Compound	Space group	measured	Functional	Volume per atom [Å^3/atom]
gold rhodium selenide (AuRh2Se4)	Fd-3m	-	r2SCAN	21
vanadium tungsten germanide (V12WGe3)	Pmmm	-	r2SCAN	13
Hf-Ni-Cu-Al compound Hf3NiCu2Al3	P-62m	-	r2SCAN	16
La-Pt-In-Sn compound La2Pt4InSn3	P-4m2	-	r2SCAN	23
barium europium zinc oxide (BaEu2ZnO5)	Pnma	volume 14.48 Å³/atom (diffraction)	r2SCAN	14
Ti6SiC4	Cmcm	-	r2SCAN	12
Pt-Ti-Al compound Pt2TiAl	Pmmm	-	r2SCAN	15
C10H15N9Zn	P-1	-	r²SCAN+rVV10	9
strontium cerium fluoride (Sr2CeF8)	I-42m	-	r2SCAN	17
Ba-Sr-Ga compound Ba3SrGa	C2/m	-	r2SCAN	54
Sc-Ag-Zn compound ScAg5Zn2	Amm2	-	r2SCAN	17
Ba-Pd-Zn compound Ba3Pd3Zn	Cmcm	-	r2SCAN	28
Ac2O2S	P-3m1	-	r2SCAN	22
La8NiAg2	C2/m	-	r2SCAN	30
thallium iron neptunium oxide (TlFeNpO6)	P-31c	-	r2SCAN	13
Li2LaAlH8	P-1	-	r2SCAN	10
Y-Al-Sn compound Y2Al2Sn	P4/mbm	-	r2SCAN	24
CdNi(TeO3)2	P1	-	r²SCAN+U	14
rubidium potassium platinum selenide (RbKPtSe2)	Imm2	-	r²SCAN+rVV10	28
Sc-Ag-Al compound Sc3Ag2Al	P4/mmm	-	r2SCAN	20
TiRhP	Pnma	-	r2SCAN	14
NpLiNSe	R-3m	-	r2SCAN	17
Sc-Pt-Sn compound ScPt2Sn2	P21/m	-	r2SCAN	21
Ba4AsS2Br	P2/m	-	r²SCAN+rVV10	35